zirconium titanate (P2/c, monoclinic), -1.2% (001) biaxial strain by PBEsol → longest Zr bond length in the first coordination shell 2.120 Å, strain along the (001) plane normal 1.826 %
cubic cesium lead bromide (Pm-3m, cubic) by PBEsol → a 5.866 Å, mass density 4.769 g/cc, average nearest-neighbor distance ⟨d_NN⟩ 3.176 Å, shortest Pb nearest-neighbour distance 2.933 Å, longest Pb bond length in the first coordination shell 2.933 Å [measured: a = 5.874 Å (cubic perovskite); CsPbBr3 (orthorhombic, Pnma): density 4.87 g/cm³ (300 K)]
As2HgNa4 (R-3m, rhombohedral) by r2SCAN (remark: without LO-TO splitting) → highest Γ-point phonon frequency 232 1/cm
MoNbSe4 (P-6m2, hexagonal), -1.5% (0001) biaxial strain by GFN1-xTB (tight binding) (remark: doubtful: it relaxed to a cell whose proportions differ from the given one's by over 8%) → electronic DOS in a window of about ±0.2 eV centered on the Fermi energy 0.785 states/eV per atom, elastic strain energy 3.409 meV per atom, half-trace of the in-plane stress tensor (compression negative) -2.049 GPa
scheelite-type hafnium germanate, under 5 GPa pressure by PBEsol → electron effective mass 0.74 m_0
CrNi2Pb3 (I4_1/amd, tetragonal) by PBE → a 8.866 Å, lattice parameter c 12.55 Å
SnTe2Zn (R3m, rhombohedral) by LDA → hole conductivity effective mass (directional harmonic mean) 0.264 m_0
nickel monoaluminide (C2/m, monoclinic), +1% (010) biaxial strain by PBEsol → mean atomic volume 12.3 Å^3/atom [measured: unstrained NiAl (Pm-3m): volume 11.96 Å³/atom (diffraction)]
BiBr12Cs4Ta (P-3m1, trigonal) by PET-MAD-S 1.6+D3(BJ) (machine-learned potential) (remark: without LO-TO splitting) → highest Γ-point phonon frequency 224 1/cm
AuPb4Pd (I422, tetragonal), +2.4% (001) biaxial strain by r2SCAN → electronic DOS in a window of about ±0.2 eV centered on the Fermi energy 0.446 states/eV per atom, half-trace of the in-plane stress tensor (compression negative) 1.664 GPa
O8SiTiZr2 (I-4m2, tetragonal), +2% (001) biaxial strain by B3LYP → theoretical direct band gap 5.461 eV
Sr2LaRuO6 (R-3) by PBEsol (remark: not the ground state) → lowest Γ-point phonon frequency excluding acoustic modes (imaginary reported as negative) 103.0 1/cm